Computed values

compound & space group & system & method & remark & result & experimental value \\
\hline
ordered Ta$_{0.5}$Nb$_{0.5}$ & Pm-3m & - & DFT-PBEsol & without LO-TO splitting & highest optical phonon frequency at Γ 199 cm^-1 & - \\
half-Heusler LiAuSb & - & - & LDA (VWN) & - & DOS within ~0.4 eV of E$_F$ 0.424 states/eV per atom & - \\
CsNaF2 & R-3m & +1.5% biaxial strain in the (0001) plane, other dimensions held & DFT-PBE & - & strain energy 1.098 meV per atom; average in-plane stress (σ$_{xx}$ + σ$_{yy}$)/2 (tensile > 0) 0.892 GPa & - \\
Sc$_5$Pb$_3$ & P6$_3$/mcm & - & PET-OMat-S (machine-learned potential) & - & V/N 25 Å³/atom & volume 23.90 Å³/atom (diffraction) \\
CuBiO$_2$ & P3m1 & at a pressure of 4 GPa & mBJ & - & electron band mass 3.20 m_e & - \\
Nb4TaN5 & R-3m & - & AM05 & doubtful: it includes the strain energy of another functional's geometry & ΔH$_f$ -1.3 eV atom⁻¹ & - \\
ZrSe3 & P21/m & - & GFN1-xTB (tight binding) & - & V/N 22 Å³/atom & volume 23.89 Å³/atom (diffraction) \\
GeSSe & - & free-standing 2D crystal, in-plane ε$_{xx}$ = ε$_{yy}$ = -3% & DFT-PBE & - & mean normal membrane stress (tension positive) -2.716 N/m & - \\